Simulation summary

## TaNb2VN4 (Pmm2), +3% biaxial strain in the (001) plane
PET-OMAD-S+D3(BJ) (machine-learned potential) results
volume per atom: 10.3 Å³ per atom

## scandium disilicide (ScSi2) (I4/mmm, tetragonal)
PET-OMat-S (machine-learned potential) results
volume per atom: 16.6 Å³ per atom
observed: ScSi2 (P6/mmm): volume = 14.97 Å³/atom (diffraction)

## In3Pd4Co (P2/m, monoclinic), biaxial ε∥ = +1.6%, (001) plane
DFT (PBEsol) results
volume per atom: 16.1 Å³ per atom

## C9H7N5 (P-1), at 1.5 GPa
PET-OMAD-S+D3(BJ) (machine-learned potential) results
volume per atom: 8.8 Å³ per atom
observed: C9H7N5 (P-1) at ambient pressure: volume = 10.68 Å³/atom (293 K, diffraction)

## ZnCd3S3Te (P3m1, trigonal), pressure: 4 GPa
MS2 results
volume per atom: 24.2 Å³ per atom

## Mn2NbV3 (P4/mmm, tetragonal)
SevenNet-l3i5 (machine-learned potential) results
volume per atom: 13.3 Å³ per atom

## MnGa2Se4 (I-4), +0.5% uniaxial strain along [001]
DFT (PBEsol) results
volume per atom: 24.2 Å³ per atom
observed: unstrained MnGa2Se4 (I-4): volume = 24.76 Å³/atom (diffraction)

## Bi2Ca2Sr2Se (I4/mmm, tetragonal), pressure: 1 GPa
HSE06 hybrid DFT results
volume per atom: 35.0 Å³ per atom

## CoPtFe5Mn (Amm2, orthorhombic), pressure: 7.5 GPa
PET-OMat-S (machine-learned potential) results
volume per atom: 11.4 Å³ per atom

## ullmannite-type BiIrSe, uniaxial strain ∥ [111]: +1.6%
DFT (PBEsol) results
volume per atom: 21.0 Å³ per atom

## SnPbGe4Si10 (Amm2), +1.5% biaxial strain in the (010) plane
PET-OMAD-S (machine-learned potential) results
volume per atom: 22.8 Å³ per atom

## Ba4Ti3O10 (I4/mmm)
r2SCAN meta-GGA results
volume per atom: 13.8 Å³ per atom

## Sc3SbIn2F14 (Imm2)
CHGNet 0.3.0 (machine-learned potential) results
volume per atom: 15.7 Å³ per atom

## Al3Pd7 (C2/m, monoclinic), biaxial ε∥ = -2.4%, (010) plane
DFT (PBEsol) results
volume per atom: 13.9 Å³ per atom

## iron monosilicide (FeSi) (P21/c, monoclinic), uniaxial strain ∥ [100]: +0.8%
vdW-DF2 results
remark: doubtful: the cell may not be fully relaxed
volume per atom: 11.8 Å³ per atom

## LiH3N3C3Se3Cl (R3m), at 8 GPa
rev-vdW-DF2 results
volume per atom: 14.3 Å³ per atom

## Zn2Mg5Se3Te4 (R3m, rhombohedral)
r2SCAN meta-GGA results
volume per atom: 29.0 Å³ per atom

## Ag3Au2 (Immm, orthorhombic)
r2SCAN meta-GGA results
volume per atom: 17.4 Å³ per atom

## Sn2PdCa (Cmcm, orthorhombic), pressure: 4 GPa
PET-OMat-S (machine-learned potential) results
volume per atom: 22.4 Å³ per atom

## Al8Ga4PtPdY2 (I4/mmm, tetragonal)
DFT (PBEsol) results
volume per atom: 17.9 Å³ per atom

## B7NP6 (I-4m2)
PET-MAD-S 1.6+D3(BJ) (machine-learned potential) results
volume per atom: 10.7 Å³ per atom

## C4H6Te4 (P21/c)
vdW-DF2 results
volume per atom: 17.6 Å³ per atom

## V5Rh6Ni (Immm), -2% uniaxial strain along [100]
HSE06 hybrid DFT results
volume per atom: 12.9 Å³ per atom

## Bi2FeF8 (C2/m, monoclinic), biaxial ε∥ = +1%, (001) plane
PET-OMat-S (machine-learned potential) results
volume per atom: 15.3 Å³ per atom

## Cd7HgSeTe7 (R3m)
r2SCAN meta-GGA results
volume per atom: 34.5 Å³ per atom

## Nb2Ta2SiC2 (R3m, rhombohedral), R3m site ordering, fraction of unlike pairs = 43%
r2SCAN meta-GGA results
volume per atom: 14.0 Å³ per atom

## Mn5Pd (P-62m)
r2SCAN meta-GGA results
volume per atom: 11.1 Å³ per atom

## La2Pt3ZnSn4 (P-4m2)
SevenNet-l3i5 (machine-learned potential) results
volume per atom: 23.3 Å³ per atom

## Nb2GeSe2 (R-3m, rhombohedral), uniaxial strain ∥ [1-100]: -1.2%
r²SCAN+D3(BJ) results
volume per atom: 20.5 Å³ per atom

## La4Pt2Pd2As3P (Pmm2)
DFT (PBEsol) results
volume per atom: 21.5 Å³ per atom

## Bi4Sb2Se9 (Cm, monoclinic)
rev-vdW-DF2 results
volume per atom: 28.4 Å³ per atom

## tantala (Ta2O5) (C2/m, monoclinic)
HSE06+D3(BJ) results
volume per atom: 13.6 Å³ per atom
observed: Ta2O5 (Pmmm): volume = 12.73 Å³/atom (diffraction)